Formula & Symmetry & Case & Method & Remark & Result & lab value \\
\hline
Zr$_{2}$Si$_{3}$C$_{5}$ & R3m, no. 160 & - & GGA-PBE & - & theoretical direct band gap 0.831 eV & - \\
MgB$_{2}$Cl$_{8}$ & P$\bar{3}$m1, no. 164 & keeping the MgB$_{2}$Br$_{8}$ lattice & PBE+D3(BJ) & - & theoretical energy gap 2.82 eV & - \\
AlIn$_{3}$O$_{6}$ & R3, no. 146 & - & SevenNet-l3i5 (machine-learned potential) & - & polycrystalline shear modulus in the Voigt-Reuss-Hill approximation 71.55 GPa; modulus of elasticity (Hill average) 187.4 GPa; C$_{11}$ 293.9 GPa; C$_{12}$ 143.6 GPa; C$_{13}$ 99.94 GPa; C$_{33}$ 227.6 GPa & - \\
Hg$_{5}$Se$_{2}$Te$_{3}$ & I$\bar{4}$m2, no. 119 & - & Stillinger-Weber (force field) & - & polycrystalline shear modulus in the Voigt-Reuss-Hill approximation 15.75 GPa; modulus of elasticity (Hill average) 42.37 GPa; C$_{11}$ 68.41 GPa; C$_{12}$ 30.58 GPa; C$_{13}$ 37.91 GPa; C$_{33}$ 61.28 GPa & - \\
Zr$_{2}$GeSiS$_{2}$ & P$\bar{4}$m2, no. 115 & +1.6% (001) biaxial strain, out-of-plane dimension fixed & LDA (VWN) & - & theoretical energy gap 0.00 eV & - \\
ZrHfSi$_{2}$O$_{8}$ & Amm2, no. 38 & - & HSE & - & theoretical energy gap 4.64 eV & - \\
PdPtCo & P3m1, no. 156 & - & EAM (force field) & - & volume per atom 13.6 Å³/atom & - \\
Sc$_{3}$InO$_{6}$ & R3, no. 146 & under biaxial strain of +2% in the (0001) plane & GGA-PBE & - & volume per atom 12.6 Å³/atom & - \\
CrMoSe$_{6}$ & Pm, no. 6 & 4.5 GPa & r²SCAN & - & DOS near E$_{F}$ (about ±0.2 eV) 0.295 states/eV per atom & - \\
Sn$_{2}$Y$_{3}$Ca$_{3}$ & Pmmm, no. 47 & - & PET-OMat-S (machine-learned potential) & without LO-TO splitting & highest Γ-point phonon frequency 217 1/cm & - \\
Al$_{12}$Mo$_{2}$NbTa & Pmmm, no. 47 & - & GGA-PBEsol & - & DOS near E$_{F}$ (about ±0.4 eV) 0.406 states/eV per atom & - \\
η2-CuAl & - & - & PET-MAD-S 1.6 (machine-learned potential) & - & volume per atom 13.7 Å³/atom & volume = 14.03 Å³/atom (diffraction) \\
ZrSi$_{7}$C$_{8}$ & P3m1, no. 156 & - & GFN1-xTB (tight binding) & - & C$_{44}$ -155.1 GPa & - \\
Co4NiSi10 & Immm & -1.6% biaxial strain in the (001) plane & r²SCAN & - & a 3.701 angstrom; unit-cell edge length b 5.231 angstrom; lattice parameter c 19.06 angstrom; mass density 5.177 g cm⁻³; average nearest-neighbour interatomic distance 2.277 angstrom; shortest center-to-vertex distance in the Co coordination polyhedron 2.271 angstrom & - \\
NiPtTi$_{2}$Ge$_{2}$ & P$\bar{4}$m2, no. 115 & - & SevenNet-l3i5+D3(BJ) (machine-learned potential) & without LO-TO splitting & highest Γ-point phonon frequency 291 1/cm & - \\
Al$_{4}$Sr & I4/mmm, no. 139 & under biaxial strain of +1.5% in the (110) plane & GGA-PBEsol & - & lattice strain Δd/d$_{0}$ of the (110) planes -0.870 % & - \\
defect chalcopyrite cadmium gallium selenide & - & - & WC & - & formation energy -0.59 eV atom⁻¹ & - \\
InSbSe2Te & R3m & - & PET-OMat-S+D3(BJ) (machine-learned potential) & - & C$_{44}$ 9.84 GPa; Poisson's ratio from the Hill-averaged bulk and shear moduli 0.344 & - \\
Cu$_{5}$Ca & P6/mmm, no. 191 & - & r²SCAN & - & volume per atom 14.8 Å³/atom & - \\
rhombohedral perovskite potassium niobate & - & +2% uniaxial deformation along [11$\bar{2}$0] & CHGNet 0.3.0 (machine-learned potential) & - & energy relative to the unstrained structure 0.029 meV/atom; uniaxial stress (tension positive) 1.137 GPa & - \\
SnGeSi2O8 & Imm2 & - & TPSS & - & volume per atom 9.4 Å³/atom & - \\
Ga3AlAs4 & Pm & +2% biaxial strain in the (001) plane & PET-MAD-S 1.6 (machine-learned potential) & - & energy relative to the unstrained structure 8.608 meV/atom; average in-plane normal stress (+ tensile, − compressive) 2.932 GPa & - \\
Ni$_{5}$Mn$_{2}$Sr$_{2}$F$_{18}$ & P$\bar{1}$, no. 2 & - & r²SCAN & - & maximum spin magnetic moment on a single atom 4.610 μ_B & - \\
AlMgNi$_{6}$C$_{2}$ & P4/mmm, no. 123 & 10 GPa & GGA-PBE & - & a 3.731 angstrom; lattice parameter c 7.490 angstrom; mass density 6.808 g cm⁻³; average nearest-neighbour interatomic distance 2.010 angstrom; shortest center-to-vertex distance in the Al coordination polyhedron 2.550 angstrom; maximum distance from Al to its first-shell neighbors 2.638 angstrom & - \\